Comparing methods with experiment: lattice constant c

NdAl2Ge2 (P-3m1). In the lab it is 6.832 Å (diffraction). Calculations give 6.874 Å with GGA-PBEsol.

NaBa3NbO6 (R-3c). Experiment gives 11.953 Å (Guinier-Simon X-ray powder diffraction). Calculations give 11.92 Å with r²SCAN.

PuGa3 (R-3m). In the lab it is 28.031 Å (β). Calculations give 28.2 Å with GGA-PBEsol.

Tl2MgF4 (I4/mmm). Experiment gives 14.22 Å (K2NiF4 type). Calculations give 14.27 Å with r²SCAN.

LiPN2 (I-42d). Measurements give 7.118 Å (quoted from Schnick and Luecke) and 7.145 Å (tetragonal). Calculations give 7.322 Å with GGA-PBE and 7.257 Å with GGA-PBEsol.

HfRuSi (P-62m). In the lab it is 3.646 Å. Calculations give 3.664 Å with r²SCAN.

MgLa2Ge2 (P4/mbm). Measurements give 4.486 Å (powder X-ray diffraction). Calculations give 4.448 Å with GGA-PBEsol and 4.51 Å with r²SCAN.

ErCo2Si2 (I4/mmm). Measurements give 9.704 Å (295 K, diffraction). Calculations give 9.717 Å with GGA-PBEsol.

Sm2O2S (P-3m1). In the lab it is 6.715 Å (powder XRD), 6.653 Å (powder, XRD pattern fitting) and 6.709 Å (diffraction). Calculations give 6.61 Å with GGA-PBEsol.

tetragonal H6PNO4. In the lab it is 7.548 Å (tetragonal, point group -42m, single crystal). Calculations give 7.614 Å with r²SCAN.

UNi2Ge2 (I4/mmm). In the lab it is 9.464 Å (diffraction) and 9.478 Å (ThCr2Si2 type). Calculations give 9.589 Å with GGA-PBEsol.

Zn3As2 (P42/nmc). Measurements give 11.76 Å (Zn3P2 type). Calculations give 11.8 Å with HSE, 11.72 Å with r²SCAN, 11.67 Å with r2SCAN+rVV10, 11.63 Å with GGA-PBEsol, 11.94 Å with LAK, 11.47 Å with LDA, 11.87 Å with GGA-PBE and 11.79 Å with PBE0.

CaPtAs (I41md). Measurements give 43.711 Å and 43.7 Å (tetragonal noncentrosymmetric CaPtAs type, x-ray diffraction). Calculations give 43.81 Å with r²SCAN.

Li2CuSn2 (I41/amd). In the lab it is 19.409 Å (single crystal, single-crystal X-ray diffraction). Calculations give 19.27 Å with r²SCAN.

TaN (P-6m2). In the lab it is 2.88 Å (WC type, prepared at high pressure), 2.883 Å (powder XRD refinement) and 2.883 Å (diffraction). Calculations give 2.848 Å with LDA.

ZrOs2 (P63/mmc). In the lab it is 8.538 Å (C14). Calculations give 8.582 Å with r²SCAN, 8.601 Å with GGA-PBE and 8.521 Å with GGA-PBEsol.